Calculated properties

With DFT (r2SCAN), we obtain for alpha-quartz SiO2 [P3121] a bulk elastic modulus of 38 GPa. As measured, SiO2 (P3121) has a bulk modulus of 37.7 GPa (α-quartz, 293 K, adiabatic, Hill average from single-crystal elastic constants, resonance).

With DFT (r2SCAN), we obtain for Cu7Sn6Bi3 [R-3m] a bulk elastic modulus of 79 GPa.

With DFT (r2SCAN), we obtain for tetragonal La₃GeTe₂ [No. 139] a magnetic moment per atom of 0.00 μB/atom.

Calculations on the (110) surface of NiSi2 [Fm-3m] with RPBE yield a hydrogen adsorption energy calculated with the RPBE functional of 0.27 eV, a RPBE-calculated adsorption energy E_ads for CO of -0.93 eV and a ΔE_H* − ΔE_CO* from RPBE of 1.20 eV.

Calculations on the (601) surface of B5AsP4 [C2221] with r2SCAN+rVV10 (remark: may be polar) yield a specific surface energy of 2.29 J m-2.

Calculations on rhombohedral ordered Mg₀.₂Cd₀.₈O [No. 166] with hybrid DFT (HSE06) yield a computed lowest direct bandgap of 1.52 eV and a computed energy gap including spin-orbit interaction of 1.52 eV.

Calculations on trigonal Ta₂Nb₂Pb₂C₃ [No. 164] with DFT (r2SCAN) yield a magnetic moment per atom of 0.00 μB/atom.

With DFT (r2SCAN), we obtain for monoclinic NaMgZn₂GaO₅ [No. 4] a magnetic moment per atom of 0.00 μB/atom.

Calculations on a neutral K vacancy (V_K) in orthorhombic KLi₂P [No. 59] with r2SCAN with the RPA's correction yield a RPA-corrected E_f(V_K) of 1.90 eV.

With r2SCAN+rVV10, we obtain for Ga2Se3 [P3m1] a magnetic moment per atom of 0.00 μB/atom.

Calculations on orthorhombic K₃TaO₄ [No. 62] with r2SCAN+rVV10 yield a magnetic moment per atom of 0.00 μB/atom.

Calculations on chalcopyrite CaGeN₂ with PBEsol ΔSCF, scaled to measurement yield a predicted lowest Ce³⁺ 4f → 5d excitation energy of 2.81 eV.

Calculations on InBO3 [P63/m] with DFT (r2SCAN) yield a bulk elastic modulus of 170 GPa. When InBO3 (R-3c) is measured, the bulk modulus is 158 GPa (synchrotron powder XRD in a diamond anvil cell at room temperature).

Calculations on trigonal GaRe₂O₆ [No. 162] with DFT (r2SCAN) yield a D_calc of 9.72 g cm⁻³, a signed distance to the hull of all other phases (positive above) of 104 meV per atom, a cohesive energy of the solid of 5.58 eV atom⁻¹ and a Fermi-level density of states of 0.53 per eV per atom.

Calculations on SrCa2B12O21 [Pm] with DD-r2SCANH with spin-orbit coupling yield a computed bandgap of 10.74 eV.

With DFT (r2SCAN), we obtain for monoclinic Na₂LiNbSi₄O₁₂ [No. 4] a magnetic moment per atom of 0.00 μB/atom.

With DFT-PBEsol, we obtain for rhombohedral Zr₈Pb₂C₇ [No. 166] a magnetic moment per atom of 0.00 μB/atom.

Calculations on tetragonal TaMo₂Ga [No. 129] with DFT-PBEsol yield a volume per atom of 15.7 Å^3/atom.

With DFT (r2SCAN), we obtain for B2 TiCo [Pm-3m] a shear modulus of 90 GPa and a Young's modulus (Y) of 227 GPa. As measured, it has a shear modulus of 54 GPa and a Young's modulus of 143 GPa.

Calculations on cubic PtAlSi [No. 216] with DFT (r2SCAN) yield an enthalpy of formation of -0.80 eV atom⁻¹.

With DFT (r2SCAN), we obtain for NaMo3Se3 [P63/m] a r2SCAN electronic dielectric constant of 44.49.

With hybrid DFT (HSE06), we obtain for GaGe2P [Pmm2] an enthalpy of formation of -0.12 eV atom⁻¹.

Calculations on Zn2V3O8 [P4332] with r2SCAN+U+rVV10 yield an enthalpy of formation of -2.23 eV atom⁻¹.

With SCAN, we obtain for Ba4Sb2O [Cmcm] an enthalpy of formation of -1.72 eV atom⁻¹.